Calculated properties

Within r²SCAN+DMFT at 600 K with a fixed double counting, Co6AgAl in R-3m (double counting: fixed, bands: r2scan, kelvin: 600) is found to have a smaller of the magnetic-ion shares of the valence and conduction band edge states in DMFT, taken as 0 when no gap exists or a wide band sets it of 0.00 % and an average long-lived magnetic moment of the Co atoms from DMFT of 0.94 Bohr magnetons.
MnCu4C2S2 in P-1, triclinic was studied in r²SCAN+rVV10, where its cell volume per atom equals 14.1 Å³/atom.
Within DFT (r2SCAN), TiGeNOF9 in P213, cubic is found to have a net magnetic moment μ of 0.00 μ_B/atom.
Within r²SCAN+U, FePO4 in C2 is found to have a heat of formation of -1.88 eV atom⁻¹. When FePO4 (phase not stated) is measured, the formation enthalpy is -299.6 kcal/mol (298 K).
Within r²SCAN+U, Sr2CuO3 in Immm is found to have a shear elastic modulus of 61 GPa and an E of 154 GPa.
Within r²SCAN+U+rVV10, ferrous metasilicate orthopyroxene is found to have a crystal density of 4.03 g cm⁻³ and a decomposition energy (negative if stable) of -4 meV per atom. In experiments on FeSiO3 (Pbca), the density is 3.96 g/cm³ (ferrosilite, orthorhombic).
Within r²SCAN+rVV10, Pt3RhO5 in P42/m, tetragonal is found to have a crystal density of 11.51 g cm⁻³, a decomposition energy (negative if stable) of 65 meV per atom, a cohesion energy of 4.89 eV atom⁻¹ and a density of states at the Fermi energy of 0.27 per eV per atom.
potassium metagallate in I-42d, tetragonal was studied in DFT (r2SCAN), where its heat of formation equals -2.04 eV atom⁻¹.
CaNiMoO4(O2) in Pc, monoclinic was studied in r²SCAN+U, where its crystal density equals 4.58 g cm⁻³ and its decomposition energy (negative if stable) equals 64 meV per atom.
Li2SrIn2Ge2 in R-3m was studied in DFT (r2SCAN), where its net magnetic moment μ equals 0.00 μ_B/atom.
Within HSE06+D3, ZnGaCN3 in Cc, monoclinic is found to have a heat of formation of -0.23 eV atom⁻¹.
Within r²SCAN+DMFT at 600 K with a fixed double counting, TiTa7Fe4Ir6Sn8 in Pmm2 is found to have a smaller of the magnetic-ion shares of the valence and conduction band edge states in DMFT, taken as 0 when no gap exists or a wide band sets it of 0.00 %.
Within DFT (r2SCAN), TaSiN3 in C2/m, monoclinic is found to have a cell volume per atom of 10.8 Å³/atom.
Within DFT (r2SCAN), Sr2In3N2 in Cmcm is found to have a cell volume per atom of 20.9 Å³/atom.
Cu2Mg2ZnO5 in C2/m, monoclinic was studied in DFT (r2SCAN), where its theoretical VBM–CBM gap equals 1.10 eV.
Within PBEsol+DMFT at 600 K with a fixed double counting, paramagnetic, Pd3RhSe4 in P2/m, monoclinic (double counting: fixed, bands: pbesol, kelvin: 600) is found to have a DMFT gap in the paramagnetic phase of 0.0 eV, a DMFT mass enhancement of 1.26, a DMFT electronic specific heat coefficient per formula unit of 9.8 mJ/(mol K²), a DMFT long-time local moment along one axis in the paramagnetic state, maximum over sites of 0.23 Bohr magnetons and a largest single-axis instantaneous local moment from dynamical mean-field theory of 1.25 Bohr magnetons.
CaCuMgVSe4 in P4/nmm, tetragonal was studied in DFT (r2SCAN), where its crystal density equals 4.88 g cm⁻³, its decomposition energy (negative if stable) equals 206 meV per atom, its cohesion energy equals 3.93 eV atom⁻¹ and its density of states at the Fermi energy equals 0.47 per eV per atom.
Within r²SCAN+rVV10, NbSiO4 in P1, triclinic is found to have a cell volume per atom of 13.5 Å³/atom.
Within DFT (r2SCAN), a TiMoAl6(111) slab in P4/mmm, tetragonal is found to have a surface energy γ of 1.73 J/m².
half-Heusler LaPtBi in F-43m was studied in DFT (r2SCAN), where its bulk elastic modulus equals 85 GPa.
Within DFT (r2SCAN), dicalcium silicate in I-42d, tetragonal is found to have a net magnetic moment μ of 0.00 μ_B/atom.
Within DFT (r2SCAN), FeSi3 in P2/m, monoclinic is found to have a net magnetic moment μ of 0.00 μ_B/atom.
Within r²SCAN+U, CuMgSnVO6 in P-1 is found to have a max. atomic moment of 0.57 Bohr magnetons and a Js of 0.00 T.
Within DFT (r2SCAN), Rh2Sb in Pnma is found to have a cell volume per atom of 16.1 Å³/atom. When Rh2Sb (Pnma) is measured, the volume is 15.89 Å³/atom (diffraction).
Mn2Sn in Fm-3m, cubic was studied in r²SCAN+rVV10, where its max. atomic moment equals 4.21 Bohr magnetons, its Js equals 0.00 T and its energy of the lowest non-ferromagnetic order relative to the ferromagnetic state equals -198 meV per magnetic atom. As measured, Mn2Sn (P63/mmc) has a saturation magnetisation of 0.59 T (at liquid air temperature).
Within r²SCAN+rVV10, magnesium indium telluride in I-42m, tetragonal is found to have a bulk elastic modulus of 29 GPa.
Within r²SCAN+rVV10, RbCdAs in Pnma, orthorhombic is found to have a heat of formation of -0.50 eV atom⁻¹.
Within DFT (r2SCAN), Nb2Mo2C3 in C2/m, monoclinic is found to have a net magnetic moment μ of 0.00 μ_B/atom.
Sr9LaNi5O20 in I4 was studied in r²SCAN+U, where its crystal density equals 5.69 g cm⁻³, its decomposition energy (negative if stable) equals 17 meV per atom and its density of states at the Fermi energy equals 0.39 per eV per atom.
Within DFT (r2SCAN), Cu7Zn7In in P21/m, monoclinic (nonmagnetic calculation) is found to have a heat of formation of -0.10 eV atom⁻¹.
Within r²SCAN+rVV10, MoAuAsS in P3m1, trigonal is found to have a crystal density of 9.07 g cm⁻³ and a cohesion energy of 4.43 eV atom⁻¹.
PtAu2CrO6 in Pc, monoclinic was studied in r²SCAN+U (remark: the magnetic order is undecided), where its max. atomic moment equals 2.14 Bohr magnetons, its Js equals 0.20 T, its magnitude of the spin polarization at the Fermi level equals 74 % and its energy of the lowest non-ferromagnetic order relative to the ferromagnetic state equals 0.0 meV per magnetic atom.